Simulation summary

At the HISS level, the (10-11) facet of hexagonal ScTi3In3 (space group #176) (7.8 Å thick) shows a density of states within about 0.2 eV of the Fermi energy of 0.617 states/eV per atom.
At the DFT (r2SCAN) level, Cd8PS5Te2 (space group P-42m) (far pair) (remark: doubtful) shows a net spin magnetization integrated over the cell of 0.480 Bohr magnetons and a maximum site-projected spin moment of 0.146 Bohr magnetons.
At the hybrid DFT (HSE06) level, the (100) facet of orthorhombic FrCuO (space group #63) (6.1 Å thick) shows a computed energy gap of 1.57 eV.
At the hybrid DFT (HSE06) level, the (001) facet of orthorhombic Sc3Se2S (space group #71) (22.8 Å thick) shows a density of states within about 0.2 eV of the Fermi energy of 0.373 states/eV per atom.
According to optB88-vdW, tetragonal MoPt9In2 (space group #123) has a density of states within about 0.4 eV of the Fermi energy of 0.635 states/eV per atom.
According to DFT (r2SCAN), a Sn-on-As substitution (Sn_{As}) in hexagonal Rb2NaAs (space group #194) (on 1 of 8 sublattice sites) has a substitutional energy of 1.66 eV.
According to DFT (r2SCAN), a Bi-on-Pd substitution (Bi_{Pd}) in B2 PdAl (space group #221) (on 1 of 16 sublattice sites) has a lattice constant a of 3.089 Å, an average distance from the impurity site to the 8 nearest atoms of 2.863 Å and a ΔV_atom/V_atom of 3.703 %.
According to vdW-DF3-opt1, monoclinic Ca4O3F2 (space group #12) has a computed energy gap of 4.05 eV.
At the DFT (r2SCAN) level, CaCr2B6 (space group Immm) shows a lattice constant a of 3.029 Å, a b-axis lattice constant of 6.556 Å and a c-axis lattice parameter of 8.269 Å.
According to vdW-DF2, a neutral As vacancy defect (v_{As}) (next to 2 Al and 2 Ga) in orthorhombic GaAlBAs3 (space group #44) (54-atom supercell) has a computed electronic gap between occupied and empty levels of 0.000 eV.
At the MS-B86bl level, Ru substituting for Ni in IrCoNiAl3 (space group P3m1) (1 in 6) shows a density of states within about 0.4 eV of the Fermi energy of 0.296 states/eV per atom, a spin polarisation near the Fermi level of 29.36 % and a maximum site-projected spin moment of 1.006 Bohr magnetons.
At the DFT (PBEsol) level, the (110) facet of tetragonal NiCu3 (space group #123) (7.1 Å thick) shows a computed energy gap of 0.00 eV. Experimentally, bulk Cu0.75Ni0.25 (alloy, Fm-3m) has a band gap of 0 eV (metallic, no gap).
At the DFT (PBEsol) level, CaAg4ZnGa2 (space group R-3m) shows a bulk modulus B of 68 GPa.
According to DFT (r2SCAN), monoclinic Y5Sc3As4P4 (space group #12) has a G_VRH of 60.89 GPa, an E_Hill of 148.6 GPa, an excess enthalpy over a mechanical mixture of R-3m Y5Sc3As8 and R-3m Y5Sc3P8 of 6.512 meV atom⁻¹, a ν_VRH of 0.220, a longitudinal wave velocity of the polycrystalline aggregate of 6.028 km s⁻¹ and a vt (polycrystal) of 3.612 km s⁻¹.
According to MACE-MPA-0 (machine-learned potential), the (11-20) surface of LiBaP (space group P-6m2) (13.1 Å film) has a surface energy γ of 0.67 J/m^2.
According to r2SCAN+D3(BJ), an I-on-Se substitution (I_{Se}) in skippenite (Bi2Se2Te) (space group #166) (on 1 of 14 sublattice sites) has a computed largest eigenvalue gap in the neighborhood of the Fermi level of 1.092 eV and a computed electronic gap between occupied and empty levels of 0.000 eV. As measured, undoped Bi2Se2Te (alloy, R-3m) has a band gap of 0.25 eV (ARPES at 10-80 K).